| Crystal | Symmetry | System | Method | Remark | Result | experiment |
|---|---|---|---|---|---|---|
| Co | Fm-3m | - | MEAM (force field) | - | atomic volume 11.1 Å³/atom | volume = 11.13 Å³/atom (291 K, diffraction) |
| SnSi₇ | Pmm2 | - | GW (G0W0 from PBEsol) | doubtful: the step to a band edge, which was taken from another method's bands, may not hold here | computed bandgap energy 0.68 eV | - |
| Pt₃IrGe₂Si₂ | Pm | (001) biaxial strain, ε = +3% | r2SCAN | - | density of electronic states g(E) within roughly 0.2 eV on either side of the Fermi level 0.263 states/eV per atom | - |
| Mg3ZnS3Se | Pmm2 | -1% biaxial strain in the (001) plane | PBEsol | doubtful | harmonic mean of the directional hole effective masses 0.894 m_e | - |
| GeSSe | - | nanosheet | PBE | doubtful: the gap is so narrow that the bands may be crossed or inverted | computed bandgap energy 0.14 eV | - |
| GeBi₃SbTe₇ | P3m1 | (0001) biaxial strain, ε = -1.5% | rev-vdW-DF2 | - | atomic volume 32.4 Å³/atom | - |
| Ga₄In₂P₃As₃ | P3m1 | - | PET-OMat-S (machine-learned potential) | - | atomic volume 24.2 Å³/atom | - |
| BaPb7Zn4S12 | Pm | - | HSE06@PBE | - | computed lowest direct bandgap 2.148 eV | - |
| Mn₃Fe₁₃ | P4/mmm | - | LDA (VWN) | - | computed bandgap energy 0.00 eV | - |
| Pt₂CoMo₃Si₃ | P3m1 | - | PET-OMat-S (machine-learned potential) | - | compression modulus 178 GPa | - |
| IrCrBi₂O₆ | P4mm | - | PBEsol | - | highest spin magnetic moment among all atomic sites 2.624 μB | - |
| PdPtSi₂ | Pmc2₁ | - | PET-OMat-S (machine-learned potential) | - | atomic volume 15.2 Å³/atom | - |
| CuTe2I | P21/c | - | PBE+D3(BJ) | doubtful: it relaxed to a cell whose proportions differ from the given one's by over 8% | computed lowest direct bandgap 0.680 eV | optical gap = 1.2 eV (single crystal, 298 K, spectral reflectance) |
| SnRb₈GeS₈ | F4̄3m | [001] axis strained by +1.5%, remaining dimensions unchanged | PBEsol | - | energy difference ΔE with respect to the unstrained lattice 0.530 meV/atom; longitudinal stress in uniaxial tension (+) or compression (−) 0.393 GPa | - |
| FeMnLa₂O₆ | Fm3̄m | - | PBE | - | atomic volume 11.9 Å³/atom | - |
| β-Ge₃N₄ | P6₃/m | - | PBEsol | - | electron effective mass 0.23 m_e | - |
| SrMn₂SbBi | P3m1 | - | RPBE | - | highest spin magnetic moment among all atomic sites 3.551 μB | - |
| Fe7Ru | P-6m2 | - | optB88-vdW | - | atomic volume 10.7 Å³/atom | - |
| NbNO | I4₁md | +2% [110] uniaxial strain | HSE06@PBE | - | computed lowest direct bandgap 2.840 eV | NbNO (P21/c): band gap = 2.1 eV (film) |
| α-AlNaO₂ | R3̄m | - | r2SCAN | - | static k value 7.9 | - |
| Sn₂GeTe₃ | P3̄m1 | (101̄0) biaxial strain, ε = -0.8% | PBEsol | - | energy difference ΔE with respect to the unstrained lattice 1.191 meV/atom; ⟨σ_∥⟩ (tension positive) -0.743 GPa | - |
| TaBaO₃ | Pm3̄m | (001) biaxial strain, ε = -2% | PBEsol | - | density 9.199 g cm⁻³; mean nearest-neighbour distance 2.179 Å; smallest first-neighbour distance of tantalum 2.001 Å; maximum first-shell Ta–neighbour separation r_max 2.065 Å; strain perpendicular to the (001) plane 1.157 % | - |
| AgTaW2 | Cmm2 | - | r2SCAN | - | density of electronic states g(E) within roughly 0.2 eV on either side of the Fermi level 0.548 states/eV per atom; ⟨v_F⟩ 5.058 10⁵ m/s | - |
| In6WO12 | R-3 | +1.5% biaxial strain in the (0001) plane | HSE06@PBE | - | computed lowest direct bandgap 3.667 eV | - |